Simulation summary

formula & space group & system & theory & remark & result & expt. \\
\hline
rhombohedral Sn₂Pb₃Ge₅ & R3m, No. 160 & Bi substitutional on Sn (site 1 of 2), 12.5% Bi substitution & DFT (PBEsol) & - & lattice parameter a 4.443 Å; c 53.97 Å; ⟨d⟩ from the doped site to its 4 NNs 2.792 Å; change in cell volume per atom 1.110 % & - \\
parkerite-type Rh₃Bi₂S₂ & - & Sn substitutional on Bi (site 1 of 2), 25% Sn substitution & DFT (PBEsol) & - & lattice parameter a 11.24 Å; b-axis lattice constant 8.244 Å; ⟨d⟩ from the doped site to its 6 NNs 2.812 Å; change in cell volume per atom -1.314 % & - \\
NaCrSe2 & R-3m & Pt substituting for Cr, 14.3% Pt & DFT (PBEsol) & - & lattice parameter a 3.731 Å; c 20.27 Å; ⟨d⟩ from the doped site to its 6 NNs 2.542 Å; change in cell volume per atom 0.876 % & - \\
delta′-niobium nitride & - & - & DFT (PBE) & - & lattice parameter a 2.983 Å; c 5.561 Å & a = 2.967, c = 5.547 Å (δ', anti-NiAs type) \\
cubic BaSrTiSnO₆ & F-43m, No. 216 & Mg substitutional on Sr, 1 of 4 replaced & DFT (PBEsol) & - & lattice parameter a 8.045 Å; ⟨d⟩ from the doped site to its 12 NNs 2.769 Å; change in cell volume per atom 0.111 % & - \\
4H-zinc sulfide & - & P substitutional on S (site 1 of 2), 6.25% P substitution & r2SCAN meta-GGA & - & lattice parameter a 3.796 Å; c 12.54 Å; ⟨d⟩ from the doped site to its 4 NNs 2.313 Å; change in cell volume per atom 0.065 % & - \\
C49 HfSi2 & Cmcm & - & DFT (PBEsol) & - & lattice parameter a 3.652 Å; b-axis lattice constant 14.37 Å; c 3.636 Å & a = 3.672, b = 14.57, c = 3.641 Å (diffraction, on the paper's own axes) \\
trigonal K₂PtC₂ & P-3m1, No. 164 & Au substitutional on Pt, 25% Au-doped, under +2% (0001) epitaxial strain & DFT (PBE) & - & lattice parameter a 5.291 Å; c 5.225 Å; ⟨d⟩ from the doped site to its 2 NNs 1.986 Å; change in cell volume per atom 0.154 % & - \\
Pb6SnS7 & R-3m & P substituting for S (site 1 of 4), 4.76% P & DFT (PBE) & - & lattice parameter a 4.218 Å; c 72.39 Å; ⟨d⟩ from the doped site to its 6 NNs 2.880 Å; change in cell volume per atom -0.530 % & - \\
rhombohedral GeSb₂S₂Te₂ & R3m, No. 160 & - & rVV10 & - & lattice parameter a 4.146 Å; c 39.40 Å & - \\
cubic CsMnF3 & Pm-3m & - & r2SCAN meta-GGA & - & lattice parameter a 4.319 Å & a = 4.328 Å (3C perovskite, X-ray diffraction) \\
rhombohedral KYS₂ & R-3m, No. 166 & - & r2SCAN meta-GGA & - & lattice parameter a 4.042 Å; c 21.95 Å & a = 4.022, c = 21.884 Å (293 K, diffraction) \\
orthorhombic molybdenum mononitride (MoN) & Amm2, No. 38 & Nb substitutional on Mo, -3% biaxial strain in the (10-10) plane, 1/16 doping & DFT (PBEsol) & - & lattice parameter a 2.741 Å; b-axis lattice constant 2.759 Å; c 5.049 Å; ⟨d⟩ from the doped site to its 6 NNs 2.142 Å; change in cell volume per atom 0.301 % & - \\
triclinic ordered In₀.₅Ga₀.₅Sb & P1, No. 1 & - & DFT (PBEsol) & - & lattice parameter a 4.455 Å; b-axis lattice constant 7.766 Å; c 11.79 Å & - \\
orthorhombic CoNi₃Si₈ & Cmmm, No. 65 & - & DFT (PBEsol) & - & lattice parameter a 7.568 Å; b-axis lattice constant 10.70 Å; c 3.789 Å & - \\
rhombohedral YZrCl₂ & R3m, No. 160 & - & PBE+D3(BJ) & - & lattice parameter a 3.533 Å; c 27.31 Å; density ρ 4.237 g/cc; mean NN distance 2.687 Å; average interlayer distance d 9.103 Å & - \\
hexagonal ordered W₀.₇₅Mo₀.₂₅Te₂ & P-6m2, No. 187 & As substitutional on Te (site 1 of 4), 4.17% As substitution & r2SCAN+rVV10 & - & lattice parameter a 3.537 Å; c 28.06 Å; ⟨d⟩ from the doped site to its 3 NNs 2.521 Å; change in cell volume per atom -1.374 % & - \\
monoclinic GaAl₅N₃P₃ & Cm, No. 8 & - & DFT (PBE) & - & lattice parameter a 12.69 Å; b-axis lattice constant 3.518 Å; c 8.575 Å & - \\
Hg4Te3S & P-43m & - & DFT (PBEsol) & - & lattice parameter a 6.363 Å & - \\
rhombohedral CsPt₂Se₃ & R-3m, No. 166 & As substitutional on Se, 1 of 12 replaced & DFT-LDA & - & lattice parameter a 7.424 Å; c 20.36 Å; ⟨d⟩ from the doped site to its 3 NNs 2.406 Å; change in cell volume per atom 0.402 % & - \\
trigonal Nb₂CN & P-3m1, No. 164 & - & DFT (PBEsol) & - & lattice parameter a 3.010 Å; c 5.420 Å; density ρ 8.272 g/cc; mean NN distance 2.196 Å; shortest interatomic distance d_min 2.188 Å & - \\
cubic CoV₂O₄ & Fd-3m, No. 227 & - & DFT (PBEsol) & doubtful & lattice parameter a 8.238 Å & a = 8.407 Å (cubic spinel, powder, diffraction) \\
rhombohedral ordered Si₀.₅Ge₀.₅ & R-3m, No. 166 & S substitutional on Ge (next to 3 Ge and 1 Si), 1 of 16 replaced & DFT (PBEsol) & - & lattice parameter a 3.938 Å; c 38.23 Å; ⟨d⟩ from the doped site to its 4 NNs 2.487 Å; change in cell volume per atom -0.315 % & - \\
AgCu2Sn & P21/m & Fe substituting for Cu (next to 2 Ag, 6 Cu and 4 Sn), 6.25% Fe & DFT-LDA & - & lattice parameter a 4.836 Å; b-axis lattice constant 4.348 Å; c 5.619 Å; ⟨d⟩ from the doped site to its 12 NNs 2.698 Å; change in cell volume per atom -0.233 % & - \\
monoclinic ordered SnS₁.₂₅Te₀.₇₅ & Cm, No. 8 & Al substitutional on Sn (site 4 of 4), 25% Al substitution & PBE+D3(BJ) & - & lattice parameter a 25.57 Å; b-axis lattice constant 3.580 Å; c 6.585 Å; ⟨d⟩ from the doped site to its 6 NNs 2.528 Å; change in cell volume per atom -4.595 % & - \\
monoclinic ordered Ge₀.₃Si₀.₇ & Cm, No. 8 & - & DFT (PBEsol) & - & lattice parameter a 6.751 Å; b-axis lattice constant 3.896 Å; c 16.05 Å & - \\
GST124 (GeSb₂Te₄) & - & ultrathin sheet & r2SCAN meta-GGA & - & lattice parameter a 4.244 Å; out-of-plane distance between the outermost atoms 11.12 Å & - \\
hexagonal strontium digallide (SrGa₂) & P6/mmm, No. 191 & Ta substitutional on Sr, 1 of 8 replaced & DFT (PBEsol) & - & lattice parameter a 4.434 Å; c 4.005 Å; ⟨d⟩ from the doped site to its 12 NNs 3.035 Å; change in cell volume per atom -10.31 % & - \\
Ni3Sb & Pmmn & - & DFT (PBE) & - & lattice parameter a 4.284 Å; b-axis lattice constant 5.332 Å; c 4.545 Å; density ρ 9.528 g/cc; mean NN distance 2.591 Å; shortest interatomic distance d_min 2.585 Å & a = 4.301, b = 5.35, c = 4.526 Å (diffraction, on the paper's own axes) \\
hexagonal PdNi & P-6m2, No. 187 & Co substitutional on Ni, 1 of 18 replaced & DFT (PBEsol) & - & lattice parameter a 2.652 Å; c 4.184 Å; ⟨d⟩ from the doped site to its 12 NNs 2.610 Å; change in cell volume per atom 0.013 % & - \\
VSn₂SSe₅ & - & ultrathin sheet & DFT (PBE) & - & lattice parameter a 6.539 Å; b-axis lattice constant 11.39 Å; mean NN distance 2.519 Å; out-of-plane distance between the outermost atoms 3.040 Å; mean separation ⟨d⟩ between vanadium and its 6 closest neighbors 2.507 Å & - \\
corundum-type In2O3 & R-3c & Cd substituting for In, 1 in 12 & DFT (PBEsol) & - & lattice parameter a 5.516 Å; c 14.56 Å; ⟨d⟩ from the doped site to its 6 NNs 2.258 Å; change in cell volume per atom 0.575 % & - \\